{"compound": "T2-V5B2Si", "system": "+1% strain applied along the [110] axis", "method": "r²SCAN", "theoretical bandgap energy [eV]": 0.00}
{"compound": "cubic lanthanum titanium trioxide", "space_group": "#221", "system": "(001)-plane biaxial strain: +1.2%", "measured": "unstrained LaTiO3 (phase not stated): band gap = 0.2 eV (antiferromagnetic insulating state, below 125 K)", "method": "r²SCAN", "theoretical bandgap energy [eV]": 0.00}
{"compound": "ZnMnO3", "space_group": "#148", "method": "r²SCAN", "maximum local spin moment [μB]": 2.920}
{"compound": "Pb2GaSbO6", "space_group": "#123", "system": "+2.25% strain applied along the [110] axis", "method": "HSE06@PBE", "theoretical minimum direct band gap [eV]": 1.724}
{"compound": "TiNbSiGe", "space_group": "#47", "method": "PET-OMAD-S (machine-learned potential)", "average volume per atom [A^3/atom]": 15.5}
{"compound": "CaSrNF", "space_group": "R3m", "system": "-0.5% biaxial strain in the (0001) plane", "method": "PET-MAD-S 1.6 (machine-learned potential)", "average volume per atom [A^3/atom]": 17.1}
{"compound": "Sc2TaNbO8", "space_group": "#3", "system": "-1.5% strain applied along the [001] axis", "method": "r²SCAN", "E(ε) − E(0) [meV atom⁻¹]": 1.902, "uniaxial tensile stress (negative in compression) [GPa]": -3.324}
{"compound": "KSr2AsBr2", "space_group": "#187", "method": "PBE+D3(BJ)", "lowest Γ-point phonon frequency excluding acoustic modes (imaginary reported as negative) [cm⁻¹]": 48.66}
{"compound": "willemite-II trisilicon tetranitride", "space_group": "#220", "system": "-2.4% strain applied along the [111] axis", "measured": "unstrained Si3N4 (P63/m): volume = 10.39 Å³/atom (200 K, diffraction)", "method": "PBE", "average volume per atom [A^3/atom]": 9.6}
{"compound": "Ti2ZrMoC4", "space_group": "C2/m", "system": "+1.5% biaxial strain in the (001) plane", "method": "PET-OMat-S (machine-learned potential)", "average volume per atom [A^3/atom]": 11.1}
{"compound": "Cd4P6ICl", "space_group": "#5", "system": "+1.6% biaxial strain parallel to (010), zero out-of-plane strain", "method": "PBE0@PBE", "theoretical minimum direct band gap [eV]": 2.883}
{"compound": "silver monoxide", "space_group": "#14", "system": "+1.6% biaxial strain parallel to (001), zero out-of-plane strain", "method": "PBE", "E(ε) − E(0) [meV atom⁻¹]": 2.247, "mean in-plane stress σ_∥ (positive = tensile) [GPa]": 1.834}
{"compound": "Cd4Te3Se", "space_group": "P-43m", "system": "+3% biaxial strain in the (111) plane", "method": "PBE+D3(BJ)", "remark": "without LO-TO splitting", "highest Γ-point phonon frequency [cm⁻¹]": 160}
{"compound": "In6TeSSe4", "system": "nanosheet, +3.2% in-plane uniaxial strain perpendicular to the shortest lattice vector, other dimensions fixed", "method": "PBE", "E(ε) − E(0) [meV atom⁻¹]": 4.679, "uniaxial stress (tension positive) [N/m]": 1.478}
{"compound": "Ga2AlB3P6", "space_group": "#38", "method": "PBE+D3(BJ)", "electron effective mass m* [m₀]": 0.22}
{"compound": "IrPd3GeSi3", "space_group": "Pm", "method": "PBEsol", "calculated density [g/cc]": 9.402, "⟨d_NN⟩ [Å]": 2.419, "cell length a [Å]": 5.563, "lattice parameter b [Å]": 3.471, "lattice parameter c [Å]": 6.113, "angle between the a and c axes of the conventional cell [deg]": 90.10}